Q: What does r²SCAN+U give for KPu₂F₈ in C2/m?
A: The saturation magnetization is 0.63 T and the spin polarization ratio at the Fermi level is 100 %.

Q: What does r²SCAN give for UB₁₂ in Fm3̄m?
A: The abs. cross section per particle volume (small sphere in water, 400–700 nm) is 11 μm²/μm³ and the abs. cross section per particle volume (small sphere in water, 700–1350 nm) is 6.5 μm²/μm³.

Q: What does r²SCAN give for LiScCr2O8 in I-4m2?
A: The energy above the convex hull is 10 meV per atom, the E_coh is 5.25 eV/atom and the ρ_calc is 3.42 g/cm3.

Q: What does r²SCAN give for NbPt₁₂In₃ in P4/mmm?
A: The Nb 4d partial density of states at the Fermi level per eV per Nb atom is 0.23, the Pt 5d partial density of states at the Fermi level per eV per Pt atom is 0.61, the In 5s partial density of states at the Fermi level per eV per In atom is 0.085 and the In 5p partial density of states at the Fermi level per eV per In atom is 0.063.

Task: estimate the r²SCAN result for LaPd₂Al₃ in P6/mmm.
Answer: cell volume per atom 18.6 Å^3/atom
Experiment gives LaPd2Al3 (P6/mmm) a volume of 18.51 Å³/atom (diffraction).

Q: What does r²SCAN give for NiAu2Zn in Fm-3m?
A: The ΔHf is -0.09 eV/atom.

Q: What does r²SCAN give for Ca₂PtCu₃Al₄ in P4̄m2?
A: The imaginary part of the interband dielectric function at 3 eV is 4.9 and the imaginary part of the interband dielectric function at 5 eV is 5.5.

Task: estimate the r²SCAN result for WRh5Zn4 in P4/mmm.
Answer: imaginary part of the interband dielectric function at 0.5 eV 70, imaginary part of the interband dielectric function at 0.75 eV 38, imaginary part of the interband dielectric function at 1 eV 27, imaginary part of the interband dielectric function at 1.25 eV 19, imaginary part of the interband dielectric function at 1.5 eV 19 and imaginary part of the interband dielectric function at 2 eV 17

Task: estimate the r²SCAN result for Pt2GeSi2 in P21/m.
Answer: imaginary part of the interband dielectric function at 3 eV 13 and imaginary part of the interband dielectric function at 5 eV 9.6

Task: estimate the r²SCAN result for Hf₂AuSb₃ in P4̄m2.
Answer: Hf 5d partial density of states at the Fermi level per eV per Hf atom 0.77, Au 5d partial density of states at the Fermi level per eV per Au atom 0.11, Sb 5s partial density of states at the Fermi level per eV per Sb atom 0.012 and Sb 5p partial density of states at the Fermi level per eV per Sb atom 0.26

Q: What does r²SCAN give for TaWPd₆ in Pmm2?
A: The mean net atomic charge of Ta from Bader analysis is 1.63 e, the mean net atomic charge of W from Bader analysis is 1.11 e and the mean net atomic charge of Pd from Bader analysis is -0.46 e.

Task: estimate the r²SCAN result for HfTa₄Ru₅ in P4/mmm.
Answer: electric field gradient (EFG) Vzz at hafnium nuclei -3.73 ×10²¹ V/m², hafnium electric field gradient (EFG) asymmetry parameter 0.00, magnitude of the Hf quadrupole coupling constant 304 MHz and max. NQR freq. (Hf) 65.1 MHz